BaMg2Si2O7 (space group C2/c) by HSE06 → computed smallest direct gap 6.573 eV, hole mass (harmonic mean over directions) 5.162 m_e
Ta3ZnN (space group Cmcm), at p = 2 GPa by r2SCAN → density of states within about 0.2 eV of the Fermi level 0.345 states/eV per atom
kesterite Cu2ZnSnSe4 (space group I-4), +4.5% shear strain between [100] and [001] by rev-vdW-DF2 → computed band gap 0.00 eV; vs experiment: unstrained Cu2ZnSnSe4 (I-4): band gap = 1.0 eV
K2SnBrI3 (space group I4mm) by HSE06 → volume 48.0 Å³/atom
HfRu6Sn (space group P4/mmm) by PBEsol+SOC → density of states within about 0.2 eV of the Fermi level 1.346 states/eV per atom
InGaAl2BAs5 (space group Cm) by HSE06 → volume 21.7 Å³/atom
AgCuZnSnSe4 (space group P1) by r2SCAN → energy of formation -0.45 eV/atom
Ba4Au2AsP (space group P2/m) by PBEsol → shear modulus (Hill average) 14.32 GPa, Young's modulus (Hill average) 36.91 GPa, Poisson's ratio (Hill average) 0.289, longitudinal speed of sound in a polycrystal 2.794 km/s, transverse speed of sound in a polycrystal 1.523 km/s